DFT results

Compound, Space group, Theory, Computed band gap [eV], measured
trigonal RbAgNpCl6, P-31c, HSE, 2.87, -
trigonal Cs3Rb2CeF9, P-3m1, HSE, 3.81, -
monoclinic Hf2ON2, C2/m, HSE, 3.11, -
rhombohedral Cd3In2Se3S3, R3, HSE, 1.86, -
orthorhombic NH4CaCl3, Pmc2_1, HSE, 6.44, -
monoclinic K3YSc2Se6, C2/m, HSE, 2.44, -
tetragonal Cd3ZnTe4, I-42m, HSE, 1.71, -
orthorhombic KPt2F11, Ibam, r²SCAN, 0.11, -
monoclinic TaVFe2Sb2, Pm, HSE, 0.32, -
tetragonal potassium tetrabromopalladate(II) (K2PdBr4), P4/mmm, HSE, 2.49, "optical gap 1.82 eV (single crystal, 8 K, optical absorption)"
monoclinic K2AgCdBr6, P2_1/c, r2SCAN+rVV10, 0.26, -
Na2RaSi2O6, P21, r²SCAN, 4.70, -
tetragonal MnNi9Zn2, P4/mmm, r²SCAN, 0.00, -
monoclinic La4CuSe3, P2/c, HSE, 0.00, -
orthorhombic Sr2Mn2O4Te, Pnma, HSE, 2.53, -
monoclinic Y6Zn2S3, C2/m, r²SCAN, 0.00, -
triclinic C15H15MnN4O5, P-1, HSE, 4.67, -
Zr2Br3Cl3, P-62m, r2SCAN+rVV10, 0.41, -
rhombohedral Sr2TeS, R-3m, HSE, 2.41, -
C8H15N3O2S, P-1, HSE, 4.15, -
rhombohedral CsRbBi, R3m, r2SCAN+rVV10, 0.18, -
orthorhombic CuAlHfS4, Imma, HSE, 1.08, -
triclinic Sr2P4O12·6H2O, P-1, HSE, 7.39, -
triclinic C24H24B2O6, P-1, HSE, 3.92, -